First-principles data

Mo₃Cr₃Sn₂ intermetallic (R32) was studied in PET-OMat-S (machine-learned potential), where its B_0 equals 146 GPa.
Within DFT-PBE, NiPt3Al6 (P3m1) is found to have an electronic DOS in a window of about ±0.2 eV centered on the Fermi energy of 0.191 states/eV per atom.
Within DFT-PBEsol, Co₂PtCuAl₂ intermetallic (P4̄m2) is found to have a cell parameter a of 4.137 angstrom, a lattice parameter c of 5.300 angstrom, a calculated density of 7.880 g cm⁻³ and an avg. NN distance r_NN of 2.432 angstrom.
GeO₆Si₂ (C222) (uniaxial strain ε = +1% along [100]) was studied in PBEsol+D3 (remark: doubtful), where its directional harmonic mean hole mass ⟨1/m_h*⟩⁻¹ equals 2.671 m_e.
Within PET-OMat-S (machine-learned potential), Ge₂N₄Si (Cc) is found to have a Hill-averaged shear modulus G_H of 116.1 GPa, a VRH Young's modulus of 293.0 GPa, a Voigt-Reuss-Hill Poisson ratio ν_VRH of 0.262, a Vickers hardness predicted by an empirical model of 17.53 GPa, a speed of sound (longitudinal, polycrystalline) of 8.526 km s⁻¹ and an isotropic aggregate V_S of 4.843 km s⁻¹.
villiaumite (FNa) (uniaxial strain ε = -2% along [110]) was studied in MACE-MPA-0 (machine-learned potential), where its cell volume per atom equals 13 Å^3/atom. In experiments on unstrained FNa (Fm-3m), the volume is 12.49 Å³/atom (341 K, diffraction).
Within DFT-PBEsol, In2Ga5As2Sb5 (Cm) (+0.5% biaxial strain in the (100) plane) is found to have a cell volume per atom of 29 Å^3/atom.
Within vdW-DF, rubidium potassium manganese fluoride (RbK₂Mn₂F₇) (I4/mmm) (biaxially strained by +1% in the (001) plane) (remark: not the ground state; doubtful) is found to have a directional harmonic mean hole mass ⟨1/m_h*⟩⁻¹ of 1.332 m_e.
Within PET-OMat-S (machine-learned potential), dhcp Mg (P63/mmc starting geometry) is found to have a cell volume per atom of 23 Å^3/atom.
ZnSiN2 (R3m) (-1.6% biaxial strain in the (0001) plane) was studied in DFT-PBEsol (remark: without LO-TO splitting), where its highest optical phonon frequency at Γ equals 1019 cm⁻¹.
Within DFT-PBE, GeNi₄Si₃ (P2₁) (at 10 GPa) is found to have a cell parameter a of 6.329 angstrom, a unit cell dimension b of 4.494 angstrom, a lattice parameter c of 6.383 angstrom, a calculated density of 7.164 g cm⁻³, an avg. NN distance r_NN of 2.352 angstrom and an average nearest-neighbor distance at the 13-coordinate Ni site of 2.575 angstrom.
Sn2WCrS8 (Pmm2) was studied in PET-OMat-S (machine-learned potential), where its B_0 equals 29 GPa.
lanthanum tantalum oxide (LaTa₃O₉) (C2/m) (uniaxial strain ε = +1.6% along [001]) was studied in SevenNet-0 (machine-learned potential), where its cell volume per atom equals 14 Å^3/atom. Experiment gives unstrained LaTa3O9 (Pnma) a volume of 12.11 Å³/atom (diffraction).
Se₂Si (C2) (biaxially strained by -1% in the (001) plane) was studied in DFT-PBEsol, where its longest center-to-vertex distance in the Si coordination polyhedron equals 2.320 angstrom and its perpendicular strain ε_⊥ along the (001) normal equals 0.455 %.
Within MACE-MPA-0 (machine-learned potential), Pd₂Au₂In₃Sn intermetallic (Amm2) (remark: without LO-TO splitting) is found to have a highest optical phonon frequency at Γ of 141 cm⁻¹.
Within PET-OMat-S (machine-learned potential), MoAl₅ intermetallic (P6₃22) is found to have a formation energy of -0.2 eV/atom.